First-principles data

GGA-PBE run on CuInAl [F-43m, no. 216] finished: a-axis length = 6.096 Å, crystal density = 6.022 g/cc, mean nearest-neighbour distance = 2.639 Å, closest atom–atom distance = 2.639 Å
r²SCAN run on C54 titanium disilicide [Fddd, no. 70] finished: a-axis length = 4.784 Å, lattice parameter b = 8.237 Å, unit-cell parameter c = 8.519 Å; vs experimental value: a = 4.8, b = 8.268, c = 8.552 Å (diffraction, on the paper's own axes)
GGA-PBEsol run on ordered Sb2Se1.5Te1.5 [P-1, no. 2] finished: a-axis length = 4.147 Å, lattice parameter b = 7.188 Å, unit-cell parameter c = 9.963 Å, crystal density = 6.369 g/cc, mean nearest-neighbour distance = 2.885 Å, closest atom–atom distance = 2.790 Å
GGA-PBE run on AgCuAs2Te2 [Pmn21, no. 31], Br on the Te site (BrTe) (next to 3 Ag and 1 As), sublattice concentration 1/8 finished: a-axis length = 4.228 Å, lattice parameter b = 12.99 Å, unit-cell parameter c = 6.058 Å, average distance from the impurity site to the 4 nearest atoms = 2.838 Å, change in average atomic volume = 0.243 %
GGA-PBEsol run on CsAuTe [Pmma, no. 51], -2.4% biaxial strain in the (001) plane finished: a-axis length = 5.781 Å, lattice parameter b = 5.259 Å, unit-cell parameter c = 7.389 Å; vs experimental value: CsAuTe (Pmma): a = 6.211, b = 5.327, c = 7.172 Å (diffraction, on the paper's own axes)
GGA-PBE run on MgSnO3, (0001) film, about 10 Å thick finished: a-axis length = 5.330 Å, mean nearest-neighbour distance = 2.010 Å, height difference Δz between the highest and lowest atoms = 7.636 Å
GGA-PBEsol run on TaMoCN [P3m1, no. 156] finished: a-axis length = 2.904 Å, unit-cell parameter c = 5.743 Å, crystal density = 11.99 g/cc, mean nearest-neighbour distance = 2.183 Å, closest atom–atom distance = 2.166 Å
PBE+D3(BJ) run on WSSe [P-6m2, no. 187], vanadium on the W site (next to 6 S), sublattice concentration 1/8 finished: a-axis length = 3.221 Å, unit-cell parameter c = 12.29 Å, average distance from the impurity site to the 6 nearest atoms = 2.369 Å, change in average atomic volume = -0.991 %
GGA-PBEsol run on iridium dioxide (IrO2) [P42/mnm, no. 136], Sb on the Ir site (SbIr), sublattice concentration 1/8 finished: a-axis length = 4.518 Å, unit-cell parameter c = 3.172 Å, average distance from the impurity site to the 6 nearest atoms = 2.007 Å, change in average atomic volume = 1.719 %
PBE+D3(BJ) run on trigonal tellurium [P3121, no. 152], Sb substitutional (SbTe), doped with 11.1% antimony finished: a-axis length = 4.247 Å, unit-cell parameter c = 5.848 Å, change in average atomic volume = -2.925 %
PBE+D3(BJ) run on Zr2S3Se [P3m1], As substituting for S (site 1 of 3), 8.33% As finished: a-axis length = 3.667 Å, unit-cell parameter c = 11.67 Å, average distance from the impurity site to the 3 nearest atoms = 2.661 Å, change in average atomic volume = -0.599 %
r²SCAN run on cubic indium(III) nitride, Cd on the In site (CdIn), sublattice concentration 1/16 finished: a-axis length = 5.010 Å, average distance from the impurity site to the 4 nearest atoms = 2.250 Å, change in average atomic volume = 0.317 %
rev-vdW-DF2 run on ordered W0.5Mo0.5Se2 [P-6m2, no. 187], +2.4% biaxial strain in the (0001) plane finished: a-axis length = 3.358 Å, unit-cell parameter c = 12.96 Å
r²SCAN run on Ba2ZrSnO6 [P4/mmm, no. 123] finished: a-axis length = 4.182 Å, unit-cell parameter c = 8.302 Å
GGA-PBE run on CdBiS2Br [C2/m, no. 12], As on the S site (AsS) (4-fold site), sublattice concentration 1/12 finished: a-axis length = 13.31 Å, lattice parameter b = 4.073 Å, unit-cell parameter c = 9.743 Å, average distance from the impurity site to the 4 nearest atoms = 2.758 Å, change in average atomic volume = 1.163 %
GGA-PBE run on W2CuAl5 [Cmmm, no. 65], Cr on the W site (CrW) (next to 12 Al), +1.6% equibiaxial strain parallel to (110), Cr doping level 25% finished: a-axis length = 5.309 Å, lattice parameter b = 5.435 Å, unit-cell parameter c = 8.382 Å, average distance from the impurity site to the 12 nearest atoms = 2.816 Å, change in average atomic volume = -0.458 %